Computed values

Calculations on AlOF (Pmmn) with r²SCAN+D4 yield a volume per atom of 9.8 Å³/atom. With r2SCAN, we obtain for MgZrN2 (I4_1/amd) a volume per atom of 11.4 Å³/atom. With r2SCAN, we obtain for Cs2MgH4 (I4/mmm) a volume per atom of 19.6 Å³/atom. In the lab, Cs2MgH4 (Pnma) shows a volume of 23.59 Å³/atom (diffraction). Calculations on KBi2CuS4 (P2_1/m) with r2SCAN yield a volume per atom of 25.4 Å³/atom. As measured, KBi2CuS4 (Cmc21) has a volume of 24.71 Å³/atom (diffraction).